Computed values

Formula; Symmetry; System; Functional; Remark; Result; measured
rhombohedral Sc2SnSb; R-3m; keeping the Sc2SnAs lattice; mBEEF; -; "density of states within about 0.2 eV of the Fermi energy 0.328 states/eV per atom; average Fermi velocity 6.609 10⁵ m/s"; -
rhombohedral Pb3GeS4; R-3m; keeping the Pb3SnS4 lattice; HSE; -; "mean NN distance 2.945 Å; average Ge-site bond length (6 nearest neighbors) 2.836 Å"; -
tetragonal LuBi3O4Br4; I4mm; -; HSE06+D3(BJ); -; electron band mass 0.29 m0; -
hexagonal Ca3PdAl3Ge2; P-62m; -; HSE; doubtful; density of states within about 0.2 eV of the Fermi energy 0.331 states/eV per atom; -
L12 titanium trialuminide; Pm-3m; -; r2SCAN+SOC; -; "density of states within about 0.2 eV of the Fermi energy 0.556 states/eV per atom; average Fermi velocity 5.267 10⁵ m/s"; -
CsNa2Bi; Pmmn; -1% uniaxial strain along [010]; HSE; -; computed energy gap 0.4 eV; -
rhombohedral Ca2Pd3Au; R-3m; -; GGA-PBEsol; -; "lowest zone-center optical phonon frequency (negative if imaginary) 57.18 1/cm; phonon-limited basal-plane resistivity at 300 K 15.37 μΩ cm; phonon-limited electrical resistivity ρ_c at 300 K 10.22 μΩ cm; electron-phonon coupling strength λ 0.190; mean free path of electrons at 300 K 12.52 nm"; -
trigonal TiSeTe; P-3m1; -; rev-vdW-DF2; -; density of states within about 0.2 eV of the Fermi energy 0.452 states/eV per atom; -
rhombohedral SrAg2PbCl6; R-3; -; PET-OMat-S (machine-learned potential); -; bulk modulus K 25 GPa; -
tetragonal EuP2O4I; P4/mmm; -; HSE; -; net spin moment 0.8 μ_B/atom; -
1T-NbTe2; P-3m1; -1.5% uniaxial strain along [1-100], other dimensions held; rVV10; without LO-TO splitting; highest-frequency Γ mode without LO–TO splitting 247 1/cm; unstrained NbTe2 (monoclinic distorted 1T, C2/m): highest zone-centre phonon 254.1 cm⁻¹ (Raman spectroscopy)
KNa2ZnH5; Immm; -1.5% biaxial strain in the (001) plane; HSE; -; computed minimum direct band gap 2.933 eV; -
C40 chromium disilicide; -; (0001)-plane biaxial strain: -2%; GGA-PBEsol; -; "elastic strain energy 14.14 meV/atom; average in-plane stress (tensile positive) -10.10 GPa"; -
rhombohedral zinc silicon diarsenide; R3m; -; PET-MAD-S 1.6 (machine-learned potential); -; volume 22 Å3/atom; -
rhombohedral MgHgS2; R3m; -; N12; -; θ_D from elastic constants 222.7 K; -
trigonal Ti5TaAl2C4; P-3m1; -; GGA-PBEsol; -; volume 13 Å3/atom; -